First-principles data

rock-salt TaC in Fm3̄m, no. 225 by LDA (VWN) -> electronic DOS in a window of about ±0.2 eV centered on the Fermi energy 0.311 states/eV per atom, Fermi velocity averaged over the Fermi surface 9.693 10⁵ m/s
fcc Ir in Fm3̄m, no. 225, [001] axis strained uniaxially by +2.4% by AM05 -> electronic DOS in a window of about ±0.2 eV centered on the Fermi energy 0.916 states/eV per atom, Fermi velocity averaged over the Fermi surface 7.892 10⁵ m/s, intraband plasma frequency ω_p (isotropic average) 10.57 eV, ω_p (basal plane) 10.51 eV, ω_p ∥ c 10.68 eV, ρ_0λ averaged over transport directions 3.718 10⁻¹⁶ Ω m² [experimental value: Ir (Fm-3m): product of resistivity and mean free path = 3.8 10⁻¹⁶ Ω m² (film, 295 K, by Fuchs' model, Fuchs-Sondheimer fit of resistivity against thickness)]
L12 TaCo₃ by LDA -> electronic DOS in a window of about ±0.2 eV centered on the Fermi energy 1.014 states/eV per atom, Fermi velocity averaged over the Fermi surface 2.557 10⁵ m/s
delta′-Ti₂N in I4₁/amd, no. 141 by revPBE -> electronic DOS in a window of about ±0.2 eV centered on the Fermi energy 0.415 states/eV per atom
cubic ZnCu₂Ge in Fm3̄m, no. 225 by LDA (VWN) -> electronic DOS in a window of about ±0.2 eV centered on the Fermi energy 0.318 states/eV per atom, Fermi velocity averaged over the Fermi surface 8.784 10⁵ m/s
SrNi2As2 in I4/mmm by r2SCAN (remark: doubtful: it relaxed to a cell whose proportions differ from the given one's by over 8%) -> electronic DOS in a window of about ±0.2 eV centered on the Fermi energy 0.620 states/eV per atom
B2 VRu in Pm-3m by r2SCAN -> electronic DOS in a window of about ±0.2 eV centered on the Fermi energy 1.488 states/eV per atom, Fermi velocity averaged over the Fermi surface 3.235 10⁵ m/s, intraband plasma frequency ω_p (isotropic average) 6.081 eV, ρ_0λ averaged over transport directions 5.105 10⁻¹⁶ Ω m²
CaPb2Bi2 in P-3m1 by PBEsol (remark: doubtful) -> electronic DOS in a window of about ±0.2 eV centered on the Fermi energy 0.440 states/eV per atom
Pd3Pb in Pm-3m by r2SCAN -> electronic DOS in a window of about ±0.2 eV centered on the Fermi energy 0.300 states/eV per atom, Fermi velocity averaged over the Fermi surface 2.553 10⁵ m/s
α-Zr in P6₃/mmc, no. 194 by PBEsol -> electronic DOS in a window of about ±0.2 eV centered on the Fermi energy 1.022 states/eV per atom, Fermi velocity averaged over the Fermi surface 3.343 10⁵ m/s, intraband plasma frequency ω_p (isotropic average) 4.171 eV, ω_p (basal plane) 3.991 eV, ω_p ∥ c 4.508 eV, ρ_0λ averaged over transport directions 12.40 10⁻¹⁶ Ω m²
tetragonal Ti₂HfCN₂ in I4mm, no. 107 by LDA -> electronic DOS in a window of about ±0.2 eV centered on the Fermi energy 0.312 states/eV per atom
Heusler HfNi₂Al by PBEsol -> electronic DOS in a window of about ±0.2 eV centered on the Fermi energy 0.706 states/eV per atom, Fermi velocity averaged over the Fermi surface 3.826 10⁵ m/s, Hill-averaged shear modulus G_H 52.71 GPa, aggregate Young's modulus Y (VRH) 143.7 GPa, elastic stiffness c11 237.4 GPa, elastic stiffness c12 143.0 GPa
cubic Ag₃Al in Fm3̄m, no. 225 by r2SCAN -> electronic DOS in a window of about ±0.2 eV centered on the Fermi energy 0.257 states/eV per atom, Fermi velocity averaged over the Fermi surface 13.87 10⁵ m/s
cubic SbIn in Pm3̄m, no. 221, at the lattice parameters of RhIn by r2SCAN -> electronic DOS in a window of about ±0.2 eV centered on the Fermi energy 0.377 states/eV per atom, Fermi velocity averaged over the Fermi surface 17.19 10⁵ m/s, intraband plasma frequency ω_p (isotropic average) 14.81 eV, ρ_0λ averaged over transport directions 4.362 10⁻¹⁶ Ω m²
orthorhombic NbRe in Cmme, no. 67 by vdW-DF -> electronic DOS in a window of about ±0.2 eV centered on the Fermi energy 0.869 states/eV per atom, Fermi velocity averaged over the Fermi surface 4.809 10⁵ m/s
body-centered cubic Mo, under 2.5 GPa by vdW-DF-C09 -> electronic DOS in a window of about ±0.2 eV centered on the Fermi energy 0.624 states/eV per atom, Fermi velocity averaged over the Fermi surface 8.037 10⁵ m/s
HfMoN2 in P-6m2 by PBEsol -> electronic DOS in a window of about ±0.2 eV centered on the Fermi energy 0.266 states/eV per atom, Fermi velocity averaged over the Fermi surface 2.483 10⁵ m/s, Hill-averaged shear modulus G_H 194.9 GPa, aggregate Young's modulus Y (VRH) 483.3 GPa, elastic stiffness c11 548.4 GPa, elastic stiffness c12 180.1 GPa
tetragonal B₂AlPSb₂ in I4̄m2, no. 119 by PBE+D3(BJ) -> electronic DOS in a window of about ±0.2 eV centered on the Fermi energy 0.237 states/eV per atom
monoclinic TiMo in P2₁/m, no. 11 by r2SCAN -> electronic DOS in a window of about ±0.2 eV centered on the Fermi energy 1.056 states/eV per atom, Fermi velocity averaged over the Fermi surface 3.456 10⁵ m/s, intraband plasma frequency ω_p (isotropic average) 5.127 eV, ρ_0λ averaged over transport directions 8.068 10⁻¹⁶ Ω m²
rhombohedral Mg₂Ni₃B in R3̄m, no. 166, at the lattice parameters of Mg₂Ni₃P by PBEsol -> electronic DOS in a window of about ±0.2 eV centered on the Fermi energy 0.533 states/eV per atom, intraband plasma frequency ω_p (isotropic average) 3.638 eV, ω_p (basal plane) 2.868 eV, ω_p ∥ c 4.822 eV, ρ_0λ averaged over transport directions 14.04 10⁻¹⁶ Ω m², in-plane ρλ product 21.00 10⁻¹⁶ Ω m²
InAuPdSb in P3m1, on the lattice of InAuCuSb by PBEsol -> electronic DOS in a window of about ±0.2 eV centered on the Fermi energy 0.408 states/eV per atom, Fermi velocity averaged over the Fermi surface 7.746 10⁵ m/s, intraband plasma frequency ω_p (isotropic average) 6.218 eV, ω_p (basal plane) 6.846 eV, ω_p ∥ c 4.718 eV, ρ_0λ averaged over transport directions 11.73 10⁻¹⁶ Ω m²
tetragonal ScCu₂ in I4/mmm, no. 139 by r2SCAN -> electronic DOS in a window of about ±0.2 eV centered on the Fermi energy 0.346 states/eV per atom, Fermi velocity averaged over the Fermi surface 5.419 10⁵ m/s
B2 NiGa in Pm3̄m, no. 221 by r2SCAN -> electronic DOS in a window of about ±0.2 eV centered on the Fermi energy 0.410 states/eV per atom, Fermi velocity averaged over the Fermi surface 7.599 10⁵ m/s, Hill-averaged shear modulus G_H 49.48 GPa, aggregate Young's modulus Y (VRH) 135.8 GPa, elastic stiffness c11 199.1 GPa, elastic stiffness c12 165.3 GPa
L12 PdCu3 in Pm-3m by r2SCAN -> electronic DOS in a window of about ±0.2 eV centered on the Fermi energy 0.344 states/eV per atom